{"compound": "K2S3", "space_group": "Cmc21", "method": "DFT (PBEsol)", "average volume per atom [Å³ per atom]": 26.2, "experimental value": "volume 27.08 Å³/atom (diffraction)"}
{"compound": "trigonal CdGeI6", "space_group": "#149", "method": "PBE+D3(BJ)", "ΔHf [eV/atom]": -0.60}
{"compound": "rhombohedral LiAgTa2O6", "space_group": "#155", "method": "DFT (PBEsol)", "average volume per atom [Å³ per atom]": 11.4}
{"compound": "InGaAs2", "space_group": "P3m1", "system": "(11-20) surface, 8.4 Å film", "method": "DFT (PBEsol)", "remark": "doubtful: it includes the strain energy of another functional's geometry", "γ_surf [J/m^2]": 0.48}
{"compound": "trigonal ordered In0.75Ga0.25Se", "space_group": "#156", "system": "neutral missing gallium atom (v_Ga) (site 2 of 2), 48-atom cell", "method": "PBE+D3(BJ)", "average outward displacement of the defect's nearest neighbors [Å]": -0.560, "largest displacement of a host atom [Å]": 1.234}
{"compound": "orthorhombic ordered In0.2Ga0.8As0.6Sb0.4", "space_group": "#44", "method": "DFT (PBE)", "remark": "doubtful", "G_Hill [GPa]": 30.97, "aggregate Young's modulus Y (VRH) [GPa]": 77.14, "Poisson's ratio from the Hill-averaged bulk and shear moduli": 0.245, "calculated Vickers hardness (empirical relation) [GPa]": 4.676, "aggregate compressional wave velocity VP [km s⁻¹]": 4.189, "transverse elastic wave velocity in the polycrystal [km s⁻¹]": 2.433}
{"compound": "(110)-oriented orthorhombic Cs2TiCl4Br2 surface", "space_group": "#44", "system": "6.0 Å film", "method": "DFT (PBEsol)", "average nearest-neighbor distance [Å]": 2.635, "height difference between the highest and lowest nuclei in the film [Å]": 2.988, "minimum interatomic distance [Å]": 2.327}
{"compound": "In3AlTeSe3", "space_group": "P3m1", "method": "PET-OMAD-S+D3(BJ) (machine-learned potential)", "average volume per atom [Å³ per atom]": 27.8}
{"compound": "rhombohedral ordered Ga0.5Al1.5O3", "space_group": "#146", "system": "neutral missing aluminum atom (v_Al) (site 3 of 3), 40-atom cell, from the pure elements", "method": "SevenNet-0 (machine-learned potential)", "formation energy E_f [eV]": 11.39}
{"compound": "trigonal MoReS3Te", "space_group": "#156", "system": "neutral missing tellurium atom (v_Te), 24-atom cell", "method": "PBE+D3(BJ)", "average DOS within approximately ±0.4 eV of the Fermi level [states/eV per atom]": 0.285}
{"compound": "trigonal ordered MoS1.5Se0.5", "space_group": "#156", "system": "neutral molybdenum-on-sulfur antisite defect (Mo_S) (site 3 of 3), 24-atom cell", "method": "rev-vdW-DF2", "remark": "doubtful", "net spin magnetic moment per cell [μ_B]": 2.004, "largest on-site spin moment [μ_B]": 1.569}
{"compound": "(11-20)-oriented rhombohedral CaHfO2F2 surface", "space_group": "#160", "system": "3.7 Å film", "method": "HSE06@PBE", "ionization potential [eV]": 7.09}
{"compound": "rhombohedral WSTe", "space_group": "#160", "system": "2D slab, 3 layers", "method": "PBE+D3(BJ)", "remark": "doubtful", "WF [eV]": 5.72}
{"compound": "NiCu3", "space_group": "R-3m", "system": "(11-20) surface, 7.5 Å film", "method": "DFT (PBE)", "remark": "doubtful: it includes the strain energy of another functional's geometry", "γ_surf [J/m^2]": 2.14}
{"compound": "monoclinic ordered W0.75Mo0.25Si2", "space_group": "#12", "system": "neutral hydrogen interstitial (H_i), 36-atom cell", "method": "r2SCAN meta-GGA", "average DOS within approximately ±0.4 eV of the Fermi level [states/eV per atom]": 0.110}
{"compound": "monoclinic ordered Hg0.5Zn0.5Se0.5Te0.5", "space_group": "#3", "system": "neutral missing tellurium atom (v_Te) (next to 1 Hg and 3 Zn), 24-atom cell", "method": "DFT (PBE)", "computed max. energy gap near EF [eV]": 0.330, "computed energy gap between occupied and unoccupied states [eV]": 0.330}
{"compound": "trigonal Au3AgIn", "space_group": "#156", "method": "DFT (PBE)", "average volume per atom [Å³ per atom]": 21.0}
{"compound": "TlBiSeTe", "space_group": "R3m", "system": "(11-20) surface, 8.7 Å film", "method": "DFT (PBE)", "CBM depth below vacuum [eV]": 3.57}
{"compound": "trigonal SnGeSi", "space_group": "#156", "system": "tin-site aluminum (Al_Sn) (next to 4 Ge), 1 in 8", "method": "DFT (PBEsol)", "average DOS within approximately ±0.4 eV of the Fermi level [states/eV per atom]": 0.149}
{"compound": "trigonal Ga5AlAs6", "space_group": "#156", "method": "r2SCANh", "computed max. energy gap near EF [eV]": 1.502, "computed energy gap between occupied and unoccupied states [eV]": 1.502}
{"compound": "ordered Ga0.5Al0.5N", "system": "film with its surfaces parallel to the (11-20) planes, about 8 Å thick, with Sc for the outermost Ga", "method": "RPBE", "computed minimum direct band gap [eV]": 2.315}
{"compound": "orthorhombic ordered Na0.5Li0.5MnO2", "space_group": "#25", "system": "manganese-site nickel (Ni_Mn) (site 2 of 2), 12.5% Ni", "method": "DFT (PBEsol)", "net spin magnetic moment per cell [μ_B]": 27, "largest on-site spin moment [μ_B]": 3.589}
{"compound": "TiFeCl6", "space_group": "R3", "method": "r2SCAN+rVV10", "largest on-site spin moment [μ_B]": 3.673}
{"compound": "trigonal PbSiGe2", "space_group": "#156", "method": "DFT (PBEsol)", "average DOS within approximately ±0.4 eV of the Fermi level [states/eV per atom]": 0.170}
{"compound": "ScHgGaO4", "space_group": "R3m", "method": "DFT (PBE)", "remark": "doubtful: it includes the strain energy of another functional's geometry", "ΔHf [eV/atom]": -2.01}
{"compound": "trigonal HfNbAlC", "space_group": "#164", "system": "neutral hafnium-on-niobium antisite defect (Hf_Nb), 32-atom cell, from the pure elements", "method": "PET-MAD-S 1.6 (machine-learned potential)", "formation energy E_f [eV]": -0.53}
{"compound": "(100)-oriented MnP-type NiSi surface", "space_group": "#62", "system": "7.7 Å film", "method": "DFT (PBEsol)", "γ_surf [J/m^2]": 2.42}
{"compound": "PbCdS2", "space_group": "Pmn21", "system": "(100) surface, 7.7 Å film", "method": "PET-MAD-S 1.6 (machine-learned potential)", "γ_surf [J/m^2]": 0.33}
{"compound": "4H-SiC", "space_group": "P63mc", "system": "(10-10) surface, 10.7 Å film, hydrogen-capped", "method": "PBE+D3", "ionization potential [eV]": 5.04}
{"compound": "Mo6AlPt", "space_group": "Pm-3", "method": "r2SCAN meta-GGA", "remark": "doubtful: it includes the strain energy of another functional's geometry", "ΔHf [eV/atom]": -0.19}
{"compound": "WMoS2Se2", "space_group": "P-6m2", "system": "neutral Mo vacancy, 24-atom cell", "method": "r2SCAN+D3(BJ)", "remark": "doubtful: the moment doesn't fit the electron count, so bands are partly filled on this k-mesh", "net spin magnetic moment per cell [μ_B]": 2.708, "largest on-site spin moment [μ_B]": 0.224}
{"compound": "monoclinic ordered HfSnSe1.5S2.5", "space_group": "#8", "system": "2D slab, 1 layer", "method": "HSEsol", "computed bandgap energy [eV]": 0.67}